Computed values

r2SCAN+rVV10, for the best-conducting or the mean polarisation predicts that rhombohedral PbHf2N3 (lead hafnium nitride) (space group R-3m) has a photon energy at which transitions between bands give an ε2 of 1 for the best-conducting or the mean polarisation of 0.46 eV and an energy of the lowest plasmon for the best-conducting or the mean polarisation of 15.37 eV.
HSE06 predicts that fluorite-type lead fluoride has a formation energy of -2.40 eV per atom. Measurements on it find a formation enthalpy of -161.6 kcal/mol (β, 298 K).
HSE06 predicts that orthorhombic tin monoxide (space group Pbca) has a formation energy of -1.23 eV per atom. Measurements on SnO (P4/nmm) find a formation enthalpy of -285.8 kJ/mol (298 K).
r²SCAN predicts that orthorhombic LiIn2SbO6 (space group Pmn21) has a density-of-states mass of the electrons of 0.30 mₑ, an electron mass in the lightest direction of 0.27 mₑ, an electron mass in the heaviest direction of 0.36 mₑ, an electrons' distance to the next band at their edge of 3.15 eV, a density-of-states mass of the holes of 4.18 mₑ and a hole mass in the lightest direction of 1.18 mₑ.
r²SCAN predicts that orthorhombic LaCuTeSe (space group Pmmn) has a net magnetic moment of 0.00 μB per atom.
r²SCAN predicts that orthorhombic Hf2ZrN (hafnium zirconium nitride) (space group Cmmm) has a width of the hyperbolic range of photon energy of 0.00 eV, a chroma C* of 4, a lightness L* of 78, a redness a* of 3, a yellowness b* of 3 and a least plasma energy over polarisations of 3.01 eV.
r2SCAN+rVV10 gives monoclinic PtSeS (space group C2/m) a calculated least direct gap of 0.49 eV.
HSE06 gives trigonal LiZrTeSe (space group P3m1) a density of 5.70 g/cm³.
the Bethe-Salpeter equation (on r2SCAN's bands) gives LiPHF5 (space group P1) (gap: G0W0) a binding energy of the lowest singlet exciton by the Bethe-Salpeter equation of 3.025 eV, a height of the first bright exciton above the lowest singlet of 0.000 meV, a separation of the lowest singlet from the first that isn't dark of 0.000 meV, a total oscillator strength of the first bright exciton of 3.06 per nm³, a best-polarised oscillator strength of the first bright exciton of 9.2 per nm³ and a height of the lowest singlet exciton above the lowest triplet of 1052.1 meV.
a learned potential, quasi-harmonic to first order, on a structure that the potential relaxed and DFT didn't predicts that orthorhombic intermetallic Pd2CdIn3 (space group Pmma) has a thermal expansion along c at 300 K by a learned potential of 13.0 10⁻⁶/K.
HSE06 predicts that tetragonal TlSnF5 (thallium tin fluoride) (space group P4/m) has a calculated band gap of 4.93 eV.
r²SCAN predicts that rhombohedral HgZrF6 (mercury zirconium fluoride) (space group R-3) has a volume of 16.4 Å³ per atom.
r2SCAN+rVV10 predicts that cubic BeAs (beryllium arsenide) (space group F-43m) has a ratio of the second-greatest to the greatest of the three principal plasma energies of 1.
r²SCAN predicts that hexagonal intermetallic PtCu (space group P-6m2) has a density of 15.72 g/cm³, an energy above competing phases of 23 meV/atom, a cohesive energy of 4.95 eV/atom and a states at Fermi level of 0.39 per eV per atom. Experimentally, PtCu (hongshiite, R-3m) has a density of 15.63 g/cm³.
r2SCAN+rVV10 predicts that tetragonal lead fluoroiodide (space group P4/nmm) has a static dielectric constant of 42.2.
r2SCAN+rVV10 predicts that tetragonal intermetallic Li5Hg2Bi5 (space group P4mm) has a volume of 22.9 Å³ per atom.
phonons alone in r2SCAN, at 300 K gives tetragonal intermetallic ZrNiPd2 (space group P4/mmm) a mean free path of electrons at 300 K in r2SCAN of 38.9 nm.
r²SCAN predicts that TlPb2Nb3O10 (space group P3m1) has a net magnetic moment of 0.00 μB per atom.
r²SCAN gives cubic Li2NiIrH6 (lithium nickel iridium hydride) (space group Fm-3m) a net magnetic moment of 0.00 μB per atom.
r2SCAN+rVV10 gives trigonal bismuth telluroiodide (space group P3m1) a volume of 38.4 Å³ per atom.
a Pourbaix diagram (r2SCAN+rVV10, with tabulated energies of ions and oxides) predicts that SiS2-type beryllium chloride (pH: 7) has a driving force to decompose in water at pH 7 and 1.23 V of 1.07 eV per atom, a share of its atoms other than O and H that dissolve or leave as gas at pH 7 and 1.23 V of 67 % and a volume of the solids with oxygen that it turns into at pH 7 and 1.23 V, over its own of 0.2.
r2SCAN with spin-orbit coupling predicts that rhombohedral calcium hafnate (space group R3c) has a share of the conduction edge's spins on one axis in r2SCAN of 50 %, a spin splitting at the conduction edge in r2SCAN of 78 meV, a split-off energy of the conduction edge in r2SCAN of 0.244 eV, a spin splitting at the valence edge in r2SCAN of 44 meV and a Rashba coefficient of the conduction edge in r2SCAN of 0.43 eV Å.
r²SCAN gives hexagonal KHfSe2 (potassium hafnium selenide) (space group P63/mmc) a spin polarisation of the current, negative for the minority spin of 0.0 %, a lowest plasma frequency of any direction of 1.23 eV, a highest plasma frequency of any direction of 4.46 eV, a resistivity times mean free path of 21.2 10⁻¹⁶ Ω m², a resistivity times mean free path, along the best axis of 14.7 10⁻¹⁶ Ω m² and a resistivity times mean free path, along the worst axis of 190.9 10⁻¹⁶ Ω m².
r²SCAN predicts that Li2SrNb2O7 (space group I4/mmm) has a density of 4.70 g/cm³, an energy above competing phases of 11 meV/atom and a cohesive energy of 6.06 eV/atom.